DFT results

Formula & Space group & Case & Theory & Remark & Atomic volume [Å3/atom] & experiment \\
\hline
Sb2OSSe & C2/m & - & rVV10 & - & 23.8 & - \\
barium platinum hydride (Ba$_{2}$PtH$_{4}$) & I4/mmm, #139 & - & PET-OMAD-S (machine-learned potential) & - & 16.7 & - \\
scandium indium gallium nitride (ScInGaN$_{3}$) & P3m1, #156 & - & r2SCAN & - & 11.2 & - \\
sodium gold telluride (NaAuTe) & P6$_{3}$mc, #186 & - & r2SCAN & doubtful: this method may have relaxed the cell to another structure than the given one & 26.6 & NaAuTe (P63/mmc): volume 25.54 Å³/atom (diffraction) \\
Mn-Co compound MnCo & Pm$\bar{3}$m, #221 & under biaxial strain of +1.2% in the (110) plane & MACE-MPA-0 (machine-learned potential) & - & 12.1 & - \\
ordered Sn$_{0.25}$Si$_{0.75}$ & P$\bar{4}$m2, #115 & - & GFN1-xTB (tight binding) & - & 24.1 & - \\
Ba-Mg-Cd-Ga compound BaMg$_{2}$CdGa & I4mm, #107 & - & AM05 & - & 26.9 & - \\
Ba2IrZnO6 & Fm-3m & biaxially strained by +2% in the (001) plane & PET-OMat-S (machine-learned potential) & not the ground state & 14.0 & - \\
tin silicide (SnSi$_{2}$) & I4$_{1}$/amd, #141 & under biaxial strain of -0.75% in the (001) plane & PET-OMat-S (machine-learned potential) & - & 24.9 & - \\
Mo-Nb-Al compound MoNbAl$_{6}$ & Cmmm, #65 & - & MACE-MPA-0 (machine-learned potential) & - & 15.1 & - \\
calcium magnesium hydride (CaMg$_{2}$H$_{6}$) & P4/mmm, #123 & under biaxial strain of +2.4% in the (110) plane & r2SCAN & - & 12.2 & - \\
Heusler TiRu$_{2}$Si & - & - & r2SCAN & - & 13.3 & - \\
HfVP & P-62m & - & r2SCAN & doubtful & 15.1 & - \\
Ti-Ni-Au compound Ti$_{2}$NiAu & P4mm, #99 & under biaxial strain of -1.2% in the (100) plane & HSE06 & - & 14.9 & - \\
aluminum selenide (AlSe) & Fm$\bar{3}$m, #225 & - & r2SCAN & - & 20.1 & - \\
Al$_{3}$PSb$_{2}$ & I$\bar{4}$m2, #119 & under 6 GPa pressure & PBEsol+D3 & - & 24.0 & - \\
vanadium arsenide (VAs) & I4$_{1}$md, #109 & - & PBEsol & - & 14.7 & - \\
Cu2Te & P43212 & - & PET-OMat-S (machine-learned potential) & - & 19.4 & - \\
Ta$_{4}$SiC$_{2}$As & P$\bar{6}$m2, #187 & - & r2SCAN & - & 14.0 & - \\
scandium aluminum nitride (Sc$_{2}$AlN$_{3}$) & P$\bar{3}$m1, #164 & under biaxial strain of -1.5% in the (0001) plane & PBEsol & - & 9.9 & - \\
ordered Mg$_{0.25}$Cd$_{0.75}$S$_{0.5}$Se$_{0.5}$ & R3m, #160 & under biaxial strain of -2% in the (0001) plane & r2SCAN+SOC & - & 20.5 & - \\
Ta-Pt-Pd compound Ta$_{2}$PtPd & Cmmm, #65 & under biaxial strain of +0.5% in the (001) plane & PBEsol & - & 15.9 & - \\
hafnium ruthenium aluminum carbide (Hf$_{4}$RuAlC$_{2}$) & P$\bar{6}$m2, #187 & - & r2SCAN+SOC & - & 15.8 & - \\
NaCuF2 & R-3m & - & r2SCAN & - & 13.7 & - \\
potassium thallium aluminum fluoride (KTl$_{2}$AlF$_{6}$) & Fm$\bar{3}$m, #225 & - & r2SCAN & - & 16.2 & - \\
Zr-V-Ag compound ZrVAg & P4/nmm, #129 & under 2.5 GPa pressure & r2SCAN-L & - & 17.7 & - \\
HfTiSi2S8 & I-4m2 & -0.75% uniaxial strain along [100] & PBEsol & - & 19.6 & - \\
V-Mo compound V$_{3}$Mo$_{5}$ & P4/mmm, #123 & under biaxial strain of -0.5% in the (001) plane & SG4 & - & 14.3 & - \\
calcium aluminum telluride (CaAl$_{2}$Te$_{4}$) & P4/nbm, #125 & under biaxial strain of -1% in the (001) plane & WC & - & 29.7 & - \\
NbSi$_{5}$C$_{6}$ & P3m1, #156 & - & r2SCAN+D3(BJ)-ATM & - & 10.9 & - \\
ordered Ba$_{0.5}$Ca$_{0.5}$ZnPb & P$\bar{3}$m1, #164 & - & r2SCAN & - & 28.6 & - \\
Au-In-Sn compound Au$_{3}$In$_{2}$Sn & R32, #155 & - & PET-OMat-S (machine-learned potential) & - & 23.2 & - \\